DFT results

DFT (PBE) run on BiSb3Se2Te4, neutral tellurium monovacancy (site 1 of 4) in a sheet, cell size N_atoms = 20 finished: out-of-plane distance between the outermost atoms = 7.095 angstrom, average nearest-neighbor outward relaxation at the defect site = -0.080 angstrom, maximum host-atom displacement Δr_max = 0.322 angstrom
LDA+SOC run on GeSe, two-dimensional crystal finished: electron affinity χ = 3.75 eV
r²SCAN+rVV10 run on Pt3S2Se4 (C2/m), neutral antisite selenium on the sulfur sublattice, supercell size: 27 atoms, reference: pure elements finished: E_form = 0.08 eV
DFT (r2SCAN) run on ordered Sn0.5Si0.5O2 (P2_12_12), (010) surface, 4.9 Å thin film finished: calculated bandgap = 3.66 eV
revPBE+D3(BJ) run on 2H-GeC, (10-10) surface, 14.1 Å layer with hydrogen surface passivation finished: VBM depth below vacuum = 4.30 eV
DFT (PBEsol) run on alpha-CsCl, (110) surface, 5.8 Å thin film finished: VBM depth below vacuum = 5.49 eV [experiment: CsCl (Pm-3m): ionisation energy = 7.71 eV (photoelectric threshold)]
DFT (PBE) run on 2H-LiNbS2 (P63/mmc), (10-10) surface, 11.5 Å film (remark: doubtful: the gap is so narrow that the bands may be crossed or inverted) finished: calculated smallest direct gap = 0.114 eV
EAM (force field) run on hexagonal Mg2Ni (remark: doubtful: it relaxed to a cell whose proportions differ from the given one's by over 8%) finished: atomic volume = 19.2 Å³ per atom [experiment: volume = 17.25 Å³/atom (diffraction)]